DFT results

| compound | space group | system | functional | remark | result | observed |
|---|---|---|---|---|---|---|
| Pb2CuO2F2 | I4/mmm | - | LDA | - | formation energy per atom -1.70 eV per atom | - |
| IrO3 | P6322 | - | LDA | - | cell volume per atom 10.1 Å³/atom | - |
| TiNiGa | P-62m | -1% (10-10) biaxial strain | r²SCAN | - | c-axis lattice parameter 3.087 angstrom; mass per unit volume 7.249 g/cm^3; average nearest-neighbor distance ⟨dNN⟩ 2.470 angstrom; minimum distance from Ga to its nearest neighbors 2.392 angstrom; largest Ga–ligand distance in the first coordination shell 2.481 angstrom; εzz (z normal to the (10-10) plane) 0.827 % | unstrained TiNiGa (P-62m): a = 6.798, c = 3.167 Å (diffraction) |
| Na2PbHgCl6 | R3 | - | r²SCAN | without LO-TO splitting | highest Γ-point phonon frequency 240 1/cm | - |
| Mn3Pb | Fm-3m | - | r2SCAN+rVV10 | not the ground state | calculated E_gap 0.00 eV | - |
| TiV6Ga | Amm2 | - | HSE | - | calculated E_gap 0.00 eV | - |
| Cs2AgAuTe2 | P-6m2 | +1% uniaxial strain along [0001] | r2SCAN50 | - | calculated Eg (direct) 2.646 eV; ΔE vs. the undeformed cell 0.380 meV per atom; σ_uniaxial (tensile > 0) 0.336 GPa | - |
| Y2CoPtB | P4/mmm | +1.5% (110) biaxial strain | HSE | - | minimum optical phonon frequency ω_min at the Γ point (imaginary modes negative) -63.62 1/cm | - |
| orthorhombic perovskite lanthanum gallate | - | - | HSE | - | minimum optical phonon frequency ω_min at the Γ point (imaginary modes negative) 77.29 1/cm | - |
| AlPtCu4 | F-43m | - | GGA-PBEsol | - | formation energy per atom -0.16 eV per atom | - |
| Ga5NAs4 | I-4m2 | - | HSE | - | formation energy per atom -0.29 eV per atom | - |
| 3C-SiC | F-43m | +1.5% shear strain between [110] and [001] | r²SCAN | without LO-TO splitting | highest Γ-point phonon frequency 808 1/cm | unstrained SiC (3C (zinc blende), F-43m): highest zone-centre phonon = 797.5 cm⁻¹ (292 K, FTIR reflectance) |
| LaNiAs | P63/mmc | - | LDA | - | density of states within about 0.2 eV of the Fermi energy 0.443 states/eV per atom | - |
| WRu2Ni | P4/mmm | - | r²SCAN | - | unit-cell parameter a 3.819 angstrom; c-axis lattice parameter 3.645 angstrom; mass per unit volume 13.88 g/cm^3; average nearest-neighbor distance ⟨dNN⟩ 2.640 angstrom; average distance from Ru to its 12 nearest neighbors 2.660 angstrom | - |
| NaLi5Br2I4 | Cmmm | - | GW (G₀W₀@r2SCAN) | - | calculated E_gap 6.34 eV | - |
| Hf6PtAl2 | P-62m | at 6 GPa | r²SCAN | - | minimum optical phonon frequency ω_min at the Γ point (imaginary modes negative) 88.29 1/cm | - |
| ordered Si0.5Sn0.5 | P63mc | - | HSE | - | mass per unit volume 4.498 g/cm^3; average nearest-neighbor distance ⟨dNN⟩ 2.600 angstrom; unit-cell parameter a 4.246 angstrom; c-axis lattice parameter 27.77 angstrom; ⟨dNN⟩ (Sn site, 4-fold coordination) 2.601 angstrom | - |
| CuAlBr4 (copper(I) tetrabromoaluminate) | I-4 | - | LDA | - | formation energy per atom -1.17 eV per atom | - |
| Zr2CN | Pnnm | - | r²SCAN | - | cell volume per atom 12.6 Å³/atom | - |
| ordered Rb0.5Na0.5AlSi | P4mm | - | r²SCAN | - | unit-cell parameter a 4.165 angstrom; c-axis lattice parameter 8.672 angstrom; mass per unit volume 2.412 g/cm^3; average nearest-neighbor distance ⟨dNN⟩ 2.796 angstrom | - |
| CdIn2SiO6 | R3 | +0.75% biaxial strain in the (0001) plane | r²SCAN | - | ΔE vs. the undeformed cell 1.616 meV per atom; average in-plane stress (tensile positive) 2.996 GPa | - |
| ordered Sn0.2Si0.8 | Imm2 | - | PBE0 | - | calculated E_gap 1.42 eV | - |
| LaRhNiZn | R3m | - | HSE | - | calculated E_gap 0.00 eV | - |
| Y2ZrN3 | I4/mmm | - | r²SCAN | without LO-TO splitting | highest Γ-point phonon frequency 553 1/cm | - |
| TaZrCrRu | P4mm | - | r2SCAN+SOC | - | total magnetic moment per atom 0.20 μ_B/atom | - |
| ZnGa2SiN4 | Pmm2 | - | optPBE-vdW | - | calculated Eg (direct) 1.034 eV | - |
| CuAsO4 | I-4 | - | HSE | - | calculated E_gap 2.29 eV | - |
| TaCoNi2 | Fmmm | - | r2SCAN+rVV10 | - | cell volume per atom 11.8 Å³/atom | - |
| HP-clinoenstatite magnesium metasilicate | - | -0.75% (001) biaxial strain | SCAN0 | - | calculated Eg (direct) 7.997 eV | unstrained MgSiO3 (enstatite, Pbca): band gap = 8.8 eV (300 K, normal-incidence specular reflectance) |
| Al4BAs5 | R3m | - | GGA-PBEsol | - | calculated Eg (direct) 0.352 eV | - |
| ordered AlAs0.75Sb0.25 | Pmm2 | - | DSH | - | calculated E_gap 1.53 eV | - |
| Al2InGaAsSb3 | Amm2 | on the lattice of Al2InGaPSb3 | PET-MAD-S 1.6 (machine-learned potential) | without LO-TO splitting | highest Γ-point phonon frequency 335 1/cm | - |